Calculated properties

Compound; Symmetry; System; Method; Remark; Largest local spin magnetic moment μ_spin [μB]; measured
monoclinic Ge3 N8 Si3; Pm; neutral Vac_Si defect (site 3 of 3), calculated in a cell of 28 atoms; GGA-PBE; doubtful; 0.572; -
orthorhombic Al1 Cl2 Cr1 O2; Pmm2; two-dimensional (2D) nanosheet, 2-layer; rev-vdW-DF2; -; 2.809; -
rhombohedral Cd1 Mn1 Se2 (11-20); R3m; 6.4 Å thick; GGA-PBE; -; 4.308; -
cubic B6 Eu1 (110); Pm-3m; 5.8 Å thick; GGA-PBEsol; -; 6.640; -
orthorhombic Al2 Mg1 O4; Imma; neutral Vac_Mg defect, calculated in a cell of 28 atoms; GGA-PBEsol; -; 0.292; -
Cr1 I3; -; two-dimensional (2D) nanosheet; r²SCAN; -; 2.998; -
AgCrS2; R3m; -; LDA; -; 2.935; ordered moment = 2.66 μB (for Cr, 1.5 K, neutron powder diffraction)
monoclinic As1 Fe1 S1; P2_1/c; neutral Fe_S defect, calculated in a cell of 36 atoms; r²SCAN; -; 2.665; -
rhombohedral Bi2 Mn1 Se2 Te2; R-3m; two-dimensional (2D) nanosheet, 2-layer; PW91; -; 4.457; -
scheelite-type ZrSiO4; -; neutral Vac_Zr defect, calculated in a cell of 24 atoms; r²SCAN; doubtful; 0.860; -
rhombohedral Cr1 Ge1 Te3; R-3; -; PBE+D3(BJ); -; 2.800; ordered moment = 3 μB (layered van der Waals crystal, ferromagnetic, single crystal, for Cr, 10 K, magnetization)
C15b ZrNi5; -; Ti_Zr defect, 1 in every 4 substituted; GGA-PBE; -; 0.233; -